Computed values

PBE run on orthorhombic Co2 Ni2 Pd1 Pt3 [Pmm2, no. 25], -2% biaxial strain in the (100) plane finished: calculated band gap = 0.0 eV
PET-OMAD-S (machine-learned potential) run on tetragonal ordered Zr0.5Hf0.5C [P4/mmm, no. 123] finished: elastic constant C44 = 115.0 GPa, Poisson's ratio (Hill average) = 0.231, longitudinal speed of sound in a polycrystal = 6.563 km/s, transverse speed of sound in a polycrystal = 3.883 km/s, elastic Debye temperature = 552.0 K
PBE+U run on NiZnV2O7 [C2] finished: lattice constant a = 7.687 Å, lattice constant b = 8.344 Å, lattice constant c = 10.29 Å, β of the conventional cell = 111.4 °
PET-OMAD-S (machine-learned potential) run on hexagonal Ga1 N1 [P63/mmc, no. 194] finished: energy relative to the wurtzite structure = 569.8 meV/atom
PBE run on cubic Bi3 Sb1 Y4 [Pm-3m, no. 221], +1.5% shear strain between [110] and [001] finished: calculated band gap = 0.0 eV
PBE+D3(BJ) run on rhombohedral ordered InTe0.5Se0.5 [R3m, no. 160] finished: volume = 32 Å³ per atom
MACE-MPA-0 (machine-learned potential) run on tetragonal Ba1 Bi1 Fe2 P1 [I4mm, no. 107] finished: lowest optical phonon at the zone centre (negative if imaginary) = 78.65 cm⁻¹
HSE06@PBE run on O4 Pb1 S1, two-dimensional structure, on the lattice of SnSO4 finished: calculated smallest direct gap = 6.039 eV
r2SCAN run on tetragonal Ba3 O9 Sn2 Ti1 [P4/mmm, no. 123], -1.6% biaxial strain in the (100) plane finished: volume = 13 Å³ per atom
HSE06@PBE run on orthorhombic As1 Ge1 P1 Zn1 [I212121, no. 24], +2% uniaxial strain along [010], other dimensions held finished: calculated smallest direct gap = 1.122 eV
PBEsol run on tetragonal Al5 Cu1 W2 [P4/mmm, no. 123], +0.8% uniaxial strain along [100] finished: density of states within about 0.2 eV of the Fermi level = 0.121 states/eV per atom, energy relative to the unstrained cell = 0.445 meV/atom, uniaxial stress, positive in tension = 1.354 GPa
PET-OMat-S (machine-learned potential) run on rhombohedral La1 Rh3 [R-3m, no. 166] finished: volume = 18 Å³ per atom; vs measured: volume 18.06 Å³/atom (diffraction)
RPBE run on orthorhombic Ba1 O6 Pb1 Ti2 [Amm2, no. 38] finished: volume = 14 Å³ per atom
PBE run on orthorhombic ordered InCl0.25Br0.75 [Cmmm, no. 65] (remark: doubtful) finished: hole mass (harmonic mean over directions) = 0.260 m_e
PBE run on wurtzite AlSb [P63mc, no. 186] finished: calculated band gap = 0.9 eV; vs measured: AlSb (F-43m): band gap 1.6 eV (300 K)
HSE06@PBE run on beta-Ge3N4 [P63/m], started as P63 finished: calculated band gap = 3.4 eV
PBEsol run on orthorhombic Cu1 In1 O6 Sn2 [Amm2, no. 38] finished: density of states within about 0.2 eV of the Fermi level = 0.317 states/eV per atom, spin polarisation near the Fermi level = -70.90 %, largest spin moment on one atom = 0.129 μB
PBEsol run on trigonal Mg1 O3 Zn2 [P3m1, no. 156] finished: calculated smallest direct gap = 1.205 eV; vs measured: Mg1 O3 Zn2 (alloy, P63mc): band gap 3.99 eV (film, optical transmission)
PBEsol run on orthorhombic ordered NbTi3Si3.5Ge0.5 [Pmmm, no. 47] finished: formation energy = -0.5 eV per atom
PBE run on hexagonal Cs2 Ge3 O9 Ti1 [P63/m, no. 176], +0.75% biaxial strain in the (0001) plane finished: lattice constant a = 7.373 Å, lattice constant c = 10.51 Å, density = 4.535 g/cm³, mean distance to the nearest neighbour = 1.966 Å, shortest distance from O to its first shell of neighbours = 1.743 Å, longest distance from O to its first shell of neighbours = 1.825 Å; vs measured: unstrained Cs2 Ge3 O9 Ti1 (P63/m): a = 7.191, c = 10.36 Å (diffraction)
HSE06 run on orthorhombic ordered Sn0.25Si0.75O2 [Pmm2, no. 25] finished: calculated band gap = 5.0 eV
PBEsol run on tetragonal Cd2 Ce1 In3 Rh1 [P-4m2, no. 115] finished: volume = 23 Å³ per atom
PBEsol run on orthorhombic O6 Pb2 Sn1 Ti1 [Pmm2, no. 25], at 2 GPa finished: volume = 13 Å³ per atom
PBEsol run on rhombohedral Co4 Cr1 Fe1 Ge2 [R-3m, no. 166], +2% biaxial strain in the (0001) plane, other dimensions held (remark: doubtful: the average over energy may be far from the value at the Fermi level itself, and can even change the other way) finished: density of states within about 0.2 eV of the Fermi level = 0.454 states/eV per atom, spin polarisation near the Fermi level = 48.64 %
LDA run on Mn2AlP3 [P-6m2], at 9 GPa finished: density of states within about 0.2 eV of the Fermi level = 0.736 states/eV per atom
PBE run on orthorhombic Mn1 Ni1 Te4 Zn2 [Pmm2, no. 25], -1% biaxial strain in the (001) plane (remark: doubtful) finished: largest spin moment on one atom = 4.013 μB, energy relative to the unstrained cell = 0.586 meV/atom, mean in-plane stress, positive in tension = -0.302 GPa
PBE run on trigonal ordered Ga0.5Al0.5P [P3m1, no. 156], -1.6% uniaxial strain along [0001] finished: lowest optical phonon at the zone centre (negative if imaginary) = 87.89 cm⁻¹
PET-OMat-S (machine-learned potential) run on tetragonal ordered Ba0.5Sr0.5TiO3 [P4/mmm, no. 123], +1.5% biaxial strain in the (100) plane finished: energy relative to the unstrained cell = 5.404 meV/atom, mean in-plane stress, positive in tension = 4.416 GPa
PBEsol run on cubic Nb1 O3 Sr1 [Pm-3m, no. 221], at 20 GPa finished: density of states within about 0.2 eV of the Fermi level = 0.207 states/eV per atom
PBE run on orthorhombic ordered Mg0.5Zn0.5O [Pmn21, no. 31], -3% uniaxial strain along [010] finished: lowest optical phonon at the zone centre (negative if imaginary) = 109.4 cm⁻¹
PBEsol run on LiBeBi [P4/nmm] finished: hole mass (harmonic mean over directions) = 0.157 m_e
PBEsol run on hexagonal Cs1 In1 O2 [P63/mmc, no. 194] (remark: without LO-TO splitting) finished: highest zone-center phonon = 464 cm⁻¹